| Compound | Space group | Method | Result | lab value |
|---|---|---|---|---|
| zirconium(IV) oxide | I4/m | DFT-r2SCAN | formation energy -3.6 eV per atom | ZrO2 (P21/c): formation enthalpy -1101 kJ/mol, or -3.802 eV per atom (at 298.15 K) |
| manganese orthotitanate | Imma | r2SCAN+U | largest atomic moment 4.15 μB; magnetisation 0.00 T; lead of parallel spins over the best other order -43 meV per magnetic atom | Mn2TiO4 (α, P4122): ordered moment 4.9 μB (for Mn, Mn I site, neutron diffraction); Mn2TiO4 (β, Fd-3m): saturation moment per atom 0.071 μB |